Calculated properties

With DD-RSH-CAM, we obtain for a phosphorus-on-arsenic substitution (P_As) (site 6 of 6) in InAl2As3 (P1) (1 in 12) a computed largest Eg near the Fermi energy of 1.812 eV and a computed energy gap between occupied and unoccupied states of 1.812 eV.
With hybrid DFT (HSE06), we obtain for Sc4In2AlN7 (C2/m) a computed largest Eg near the Fermi energy of 2.042 eV and a computed energy gap between occupied and unoccupied states of 2.042 eV.
Calculations on Sn substituting for P (site 2 of 2) in CdP2 (Pna21) (1 in 16) with DFT-PBEsol yield a computed largest Eg near the Fermi energy of 0.729 eV and a computed energy gap between occupied and unoccupied states of 0.000 eV. Measurements on undoped CdP2 (P43212) find a band gap of 2.02 eV (single crystal, 293 K).
With DFT (LDA), we obtain for a gallium-on-indium substitution (Ga_In) (site 3 of 4) in In4Sn3O12 (P1) (1 in 8) a computed largest Eg near the Fermi energy of 1.092 eV and a computed energy gap between occupied and unoccupied states of 1.092 eV. Experiment gives In4Sn3O12 (R-3) an optical gap of 3.5 eV (rough estimate from transmission spectrum, degenerate n-type sputtered film, optical transmission).
Calculations on a neutral nitrogen vacancy (V_N) (next to 1 Al and 5 Sc) in Sc6AlN7 (R-3) (28-atom cell) with hybrid DFT (HSE06) yield a computed largest Eg near the Fermi energy of 0.678 eV and a computed energy gap between occupied and unoccupied states of 0.000 eV.
With r2SCAN0, we obtain for Be3Zn4Te7 (R3m) a computed largest Eg near the Fermi energy of 3.485 eV and a computed energy gap between occupied and unoccupied states of 3.485 eV.
With DFT (LDA), we obtain for LiCdPSe4 (I-4) a computed largest Eg near the Fermi energy of 1.752 eV and a computed energy gap between occupied and unoccupied states of 1.752 eV.
Calculations on a neutral oxygen vacancy (V_O) (next to 3 Si) in ZrSi3O8 (Cmmm) (24-atom cell) with SCAN (remark: doubtful) yield a computed largest Eg near the Fermi energy of 1.517 eV.
With DFT (r2SCAN), we obtain for a germanium-on-antimony substitution (Ge_Sb) (site 2 of 4) in GaAl2PSb2 (P1) (1 in 8) a computed largest Eg near the Fermi energy of 0.354 eV and a computed energy gap between occupied and unoccupied states of 0.000 eV.
Calculations on a sulfur-on-tellurium substitution (S_Te) (site 5 of 7) in MgCd5ZnTe7 (R3m) (1 in 21) with hybrid DFT (HSE06) yield a computed largest Eg near the Fermi energy of 1.587 eV and a computed energy gap between occupied and unoccupied states of 1.587 eV.
Calculations on Y substituting for In (site 1 of 2) in epsilon-InSe (P-6m2) (25% Y) with r2SCAN+D3(BJ) (remark: doubtful: the cells may differ in a second way, such as a distortion that only some of them made, so their differences needn't come from the stated change) yield a computed largest Eg near the Fermi energy of 0.880 eV and a computed energy gap between occupied and unoccupied states of 0.880 eV. In experiments on undoped InSe (P-6m2), the band gap is 1.31 eV (4 K, near-band-edge photoluminescence peak).
Calculations on cadmium monoxide (CdO) (Pm-3n) with PBEsol0 yield a computed largest Eg near the Fermi energy of 2.168 eV and a computed energy gap between occupied and unoccupied states of 2.168 eV. Experimentally, CdO (phase not stated) has a band gap of 0.84 eV (100 K, indirect, thermoreflectance).
Calculations on Hf3ZrS7Se (Pm) with r2SCANh yield a computed largest Eg near the Fermi energy of 1.650 eV and a computed energy gap between occupied and unoccupied states of 1.650 eV.
With hybrid DFT (HSE06), we obtain for a sulfur-on-oxygen substitution (S_O) in CaScAsO (Pmma) (1 in 8) a computed largest Eg near the Fermi energy of 0.615 eV and a computed energy gap between occupied and unoccupied states of 0.615 eV.
With MS0, we obtain for a bromine-on-carbon substitution (Br_C) (site 1 of 7) in 21R-carborundum (3.57% Br) a computed largest Eg near the Fermi energy of 1.211 eV and a computed energy gap between occupied and unoccupied states of 0.000 eV. In experiments on undoped SiC (21R, R3m), the band gap is 2.86 eV (4.2 K, indirect, exciton gap (exciton binding energy not added)).
Calculations on BaIrSbO6 (P312) with DFT-PBEsol yield a computed largest Eg near the Fermi energy of 1.769 eV and a computed energy gap between occupied and unoccupied states of 0.000 eV.